Simulation summary

Crystal, Symmetry, Case, lab value, Theory, Remark, Result
B2 CoFe, Pm-3m, +1.2% biaxial strain in the (110) plane, unstrained CoFe (Pm-3m): volume 11.66 Å³/atom (diffraction), DFT-r2SCAN, -, V/N 11.6 A^3/atom
tin dioxide, P1, -, SnO2 (P42/mnm): volume 11.92 Å³/atom (diffraction), DFT-PBEsol, -, V/N 26.9 A^3/atom
Pb4S3O5, P1, -, -, DFT (LDA), doubtful: the cell and its end members may not have kept one structure, enthalpy of mixing ΔH_mix from the Pbcn end members PbO2 and PbS2 236.6 meV per atom
BeCdHg2Te4, P-42m, -, -, DFT-r2SCAN, -, mass per unit volume 6.754 g/cm^3; ⟨d_NN⟩ 2.620 Å; lattice parameter a 6.344 Å; c-axis lattice parameter 6.311 Å; average of the 4 shortest interatomic distances from the Be site 2.491 Å
ScAgSSe, Cm, -2% (010) biaxial strain, -, DFT-PBEsol, without LO-TO splitting, top zone-centre optical mode 308 cm^-1
Ir2NiGa, P4/mmm, -, -, DFT-PBEsol, -, lattice parameter a 4.190 Å; c-axis lattice parameter 2.944 Å; mass per unit volume 16.47 g/cm^3; ⟨d_NN⟩ 2.561 Å
Pb4Te4SeS, P2/m, -, -, DFT-r2SCAN, -, electronic density of states near the Fermi level (within about 0.2 eV) 0.568 states/eV per atom
chalcopyrite zinc silicon nitride, -, -, -, DFT (LDA), doubtful: it includes the strain energy of another functional's geometry, formation energy from the elements -1.12 eV atom⁻¹